compound & symmetry & theory & result & measured \\
\hline
La$_2$PtO$_4$ & I4/mmm, no. 139 & HSE & V/N 14.8 A^3/atom & - \\
MnF3 & P21/c & HSE & HSE06 band gap 2.29 eV & - \\
CoNi$_2$P & I-4, no. 82 & GGA-PBE & largest atomic magnetic moment 0.39 μB; magnetization 0.00 T; Fermi-level spin polarization magnitude 0.0 %; energy advantage of parallel spin alignment over the best alternative arrangement -2 meV per magnetic atom & - \\
SrCu$_2$Al & R-3m, no. 166 & GGA-PBE & density 4.65 g cm⁻³; energy above the lowest-energy combination of other phases -23 meV/atom; cohesive energy per atom 3.27 eV atom⁻¹; D(E$_F$) 0.48 per eV per atom & - \\
Ba$_2$Ca$_3$AuSb$_3$ & P6$_3$cm, no. 185 & r²SCAN & calculated band gap 0.29 eV & - \\
Cs$_2$CuF$_6$ & I4/mmm, no. 139 & GGA-PBE & V/N 21.3 A^3/atom & Cs2CuF6 (Fm-3m): volume 19.41 Å³/atom (diffraction) \\
MgO2 & Pa-3 & r2SCANh & ΔE$_f$ -1.87 eV atom⁻¹ & formation enthalpy -148.9 kcal/mol (298 K) \\
K$_2$ReI$_6$ & Fm-3m, no. 225 & r2SCAN+rVV10 & density 4.86 g cm⁻³; energy above the lowest-energy combination of other phases 23 meV/atom; cohesive energy per atom 2.84 eV atom⁻¹ & - \\